Q: What does RS-DDH give for ordered Sc0.5Al0.5N (No. 156) (ε_biax = -2.4% in the (0001) plane)?
A: The calculated smallest direct gap is 4.329 eV.

Task: estimate the r²SCAN result for ordered Hg0.25Cd0.5Zn0.25Te (No. 82).
Answer: calculated smallest direct gap 0.826 eV

Q: What does AM05 give for ordered Ga0.25Al0.75N (No. 115) (ε_biax = -3.6% in the (001) plane)?
A: The calculated smallest direct gap is 3.394 eV.
When Ga0.25Al0.75N (alloy, wurtzite, P63mc) is measured, the band gap is 5.25 eV (film, 300 K, deep-UV photoluminescence).

Q: What does r2SCAN0+SOC give for monoclinic tungsten(VI) oxide (No. 14) (+1% [010] uniaxial strain) (remark: doubtful: the cells may differ in a second way, such as a distortion that only some of them made, so their differences needn't come from the stated change)?
A: The calculated smallest direct gap is 3.872 eV, the energy relative to the unstrained cell is -1.684 meV/atom and the uniaxial stress, positive in tension is -0.371 GPa.
Measurements on unstrained WO3 (P21/c) find a smallest direct gap of 3.5 eV (direct optical gap, photoelectrochemical).

Task: estimate the r²SCAN result for AuBC4N4 (No. 215).
Answer: calculated smallest direct gap 4.182 eV

Q: What does HSE06 give for RbKGaF5 (No. 47)?
A: The calculated smallest direct gap is 8.012 eV.

Q: What does HISS give for Cs2TeCl4Br2 (I4/mmm)?
A: The calculated smallest direct gap is 3.632 eV, the hole mass (harmonic mean over directions) is 1.391 m_e, the shear modulus (Hill average) is 5.07 GPa, the Young's modulus (Hill average) is 12.75 GPa, the elastic constant C11 is 16.56 GPa and the elastic constant C12 is 4.58 GPa.

Q: What does r2SCAN+D3(BJ) give for Zn6SSe5 (P3m1)?
A: The calculated smallest direct gap is 2.005 eV.

Q: What does r²SCAN give for MgTiN2 (I41/amd) (remark: doubtful: the gap is so narrow that the bands may be crossed or inverted)?
A: The calculated smallest direct gap is 0.122 eV.

Task: estimate the r²SCAN result for cesium bromide (No. 194) (initial structure: wurtzite).
Answer: calculated smallest direct gap 4.651 eV
When CsBr (CsCl type, Pm-3m) is measured, the band gap is 7.3 eV (mostly low-temperature values).

Q: What does MN12-SX give for Zn2VN3 (Cmc21) (on the lattice of Zn2TaN3)?
A: The calculated smallest direct gap is 2.645 eV.
As measured, Zn2VN3 (alloy, P63mc) has a band gap of 2.15 eV (film, optical transmittance edge).

Task: estimate the B3LYP result for Li2PbSe3 (No. 44).
Answer: calculated smallest direct gap 1.625 eV, shear modulus (Hill average) 12.01 GPa, Young's modulus (Hill average) 30.93 GPa, Poisson's ratio (Hill average) 0.288, longitudinal speed of sound in a polycrystal 2.973 km/s and transverse speed of sound in a polycrystal 1.622 km/s

Task: estimate the HSE06 result for Ga3P2As (I-4m2) (-2% biaxial strain in the (001) plane).
Answer: calculated smallest direct gap 2.315 eV, energy relative to the unstrained cell 8.147 meV/atom and mean in-plane stress, positive in tension -3.154 GPa

Task: estimate the r2SCAN+rVV10 result for layered LCO (No. 166) (+3.6% strain along the [1-100] axis, no transverse cell relaxation).
Answer: calculated smallest direct gap 1.865 eV

Task: estimate the mBJ result for hexagonal zinc sulphide (-1.5% [1-100] uniaxial strain).
Answer: calculated smallest direct gap 3.761 eV
Measurements on unstrained ZnS (2H, P63mc) find a band gap of 3.91 eV (2 K, gap at Gamma).

Q: What does vdW-DF3-opt2 give for YSc4GaN6 (No. 47)?
A: The calculated smallest direct gap is 0.283 eV.